Computed values

CaF₂ in P4₂/mnm, tetragonal; PBEsol+SOC; theoretical direct band gap: 6.799 eV [experiment: CaF2 (fluorite, Fm-3m): smallest direct gap = 11.7 eV (single crystal, Γ15-Γ1 interband transition, above exciton peak, reflection spectra)]
Pb₅HgSe₆ in C2/m, monoclinic, -1.5% biaxial strain in the (001) plane; vdW-DF; theoretical direct band gap: 0.966 eV
CdAl₂Se₄ in I4̄, tetragonal, on the lattice of CdAl2S4; r²SCAN; theoretical direct band gap: 2.982 eV [experiment: unstrained CdAl2Se4 (I-4): band gap = 2.95 eV (single crystal, 295 K, transmittance and reflectance)]
In2CN2O2 in P63/mmc; GW (G₀W₀@HSE06); theoretical direct band gap: 4.010 eV
MgAgAlSe₃ in Cm, monoclinic, -3% uniaxial strain along [010]; evGW0@r2SCAN; theoretical direct band gap: 2.383 eV
CdZnO2 in P3m1, -1% uniaxial strain along [1-100]; HSE; theoretical direct band gap: 1.272 eV
PtO₂, 2D slab, on the lattice of SnO2; GGA-PBEsol; theoretical direct band gap: 2.034 eV
Ba₄CuAuAs₂ in P4/mmm, tetragonal; LDA+U; theoretical direct band gap: 0.552 eV
Sr₂GeO₂S₂ in C2/m, monoclinic, on the lattice of Sr2SnO2S2; mBJ; theoretical direct band gap: 3.119 eV
Cu₂Ga₄S₆IBr in P1, triclinic, at 6 GPa; GGA-PBEsol; theoretical direct band gap: 0.904 eV
LiS in P6₃/mmc, hexagonal, +4.5% biaxial strain in the (0001) plane; GGA-PBEsol; theoretical direct band gap: 1.353 eV
C₂₀H₁₄N₂ in P1̄, triclinic, at 2 GPa; rVV10 (remark: doubtful: the cell isn't fully relaxed); theoretical direct band gap: 1.970 eV